First-principles data

hybrid DFT (HSE06) gives the (11-20) surface of ordered W$_{0.5}$Mo$_{0.5}$Ge (#187) (7.9 Å slab) (remark: doubtful: it includes the strain energy of another functional's geometry) an E$_{surf}$ of 2.27 J m-2.

DFT (PBEsol) gives the (10-10) surface of La$_{3}$Pd$_{2}$NiSn$_{3}$ (#189) (13.1 Å slab) an electronic DOS in a window of about ±0.2 eV centered on the Fermi energy of 0.514 states/eV per atom.

DFT (r2SCAN) gives Mg$_{3}$ZnHgSTe$_{4}$ (#8) (remark: doubtful: the cell and its end members may not have kept one structure) an energy of mixing ΔE$_{mix}$ (reference states: Mg$_{3}$Zn$_{2}$STe$_{4}$ and Mg$_{3}$Hg$_{2}$STe$_{4}$, both in space group R3m) of -3.603 meV atom⁻¹.

hybrid DFT (HSE06) gives the (11-20) surface of NaTbS2 (R-3m) (4.0 Å film) an EA of 2.10 eV.

hybrid DFT (HSE06) predicts that Sc$_{8}$C$_{3}$O (#166) has an electronic DOS in a window of about ±0.4 eV centered on the Fermi energy of 0.425 states/eV per atom.

PBEsol+SOC gives the point defect Fe$_\text{Mg}^{×}$ in MgFeAlO$_{4}$ (#74) (supercell of 28 atoms) a M$_{tot}$ per cell of 3.995 μB, a largest on-site spin moment of 3.861 μB and a maximum magnitude of the site-projected orbital moment of 0.111 μB.

r²SCAN+SOC predicts that the (110) surface of Y$_{2}$CuTe (#63) (7.9 Å slab) has a work function Φ of 2.96 eV.

r²SCAN+rVV10 gives the point defect Ta$_\text{W}$ in WMoS$_{2}$Se$_{2}$ (#31) (1/4 substitution) a unit-cell edge length a of 3.263 Å, a b-axis length of 12.78 Å, a c-axis length of 5.641 Å, an average nearest-neighbor distance at the 6-coordinate dopant site of 2.495 Å and a volumetric strain based on volume per atom of 0.380 %.

AM05 gives the point defect V$_\text{Se}^{×}$ (site 5 of 5) in Cs$_{2}$PSe$_{5}$ (#2) (32-atom host supercell, chemical potentials taken from the elemental phases) (remark: doubtful: it includes the strain energy of another functional's geometry) a defect formation energy of 0.29 eV.

DFT (r2SCAN) gives the (100) surface of Hf$_{2}$CrSi$_{2}$ (#127) (16.0 Å slab) (remark: doubtful) a work function Φ of 3.73 eV.

PBE0@PBE gives the (001) surface of TaNO (C2/m) (6.4 Å film) a calculated direct gap E$_{g}$,dir of 4.015 eV. In experiments on bulk TaNO (C2/m), the smallest direct gap is 2.59 eV (powder, optical).

TM gives the point defect Ag$_\text{Zn}$ in RbNaZnS$_{2}$ (#15) (1/6 substitution) (remark: doubtful: it includes the strain energy of another functional's geometry) a substitutional energy of 2.25 eV.

PBEsol+DMFT predicts that the (100) surface of HfCo$_{2}$B$_{2}$ (#139) (5.1 Å slab) has a largest lasting magnetic moment of any d shell in the paramagnetic regime of 0.209 μB, a maximum equal-time d-shell moment of 1.456 μB and a mass enhancement factor of 1.271.

hybrid DFT (HSE06) predicts that the point defect Mo$_\text{Al}$ (next to 8 Al and 3 Mn) in gamma2-Mn$_{5}$Al$_{8}$ (#160) (1/16 substitution) has a substitutional energy of -0.70 eV.

HISS gives the (100) surface of AgPS (#62) (11.8 Å slab) a calculated direct gap E$_{g}$,dir of 1.498 eV.

hybrid DFT (HSE06) predicts that the (001) surface of NbCoSi (#129) (6.2 Å slab) (remark: doubtful: it includes the strain energy of another functional's geometry) has an E$_{surf}$ of 2.61 J m-2.

optB86b-vdW predicts that the point defect Mn$_\text{Ti}$ (site 5 of 5) in Ti$_{7}$VSi$_{8}$ (#47) (1/14 substitution) (remark: doubtful: it includes the strain energy of another functional's geometry) has a substitutional energy of 0.91 eV.

mBEEF gives TiMo3S7Se (Pm) an electronic DOS in a window of about ±0.4 eV centered on the Fermi energy of 0.285 states/eV per atom.

DFT (r2SCAN) predicts that the (010) surface of MnAl$_{2}$ (#70) (5.9 Å slab) (remark: doubtful) has a work function Φ of 4.68 eV.

N12 predicts that the (10-10) surface of V$_{3}$Mo$_{2}$Cr$_{4}$ (#164) (7.2 Å slab) has a work function Φ of 3.71 eV.

PET-OMat-S (machine-learned potential) predicts that ordered In$_{0.25}$Al$_{0.75}$As (#1) has an atomic volume of 24.9 Å³ per atom.

HISS+SOC gives the point defect V$_\text{Te}^{×}$ in BaGa$_{2}$Se$_{2}$Te$_{2}$ (#66) (supercell of 42 atoms) a calculated largest energy gap near the Fermi level of 1.942 eV and a calculated energy separation between the highest filled and lowest empty states of 1.942 eV.

r²SCAN+D3(BJ) gives Ti$_{6}$V$_{7}$ (#166) an electronic DOS in a window of about ±0.4 eV centered on the Fermi energy of 1.725 states/eV per atom.

DFT (r2SCAN) gives Hf5RhSb2 (I4/mcm) an atomic volume of 20.8 Å³ per atom.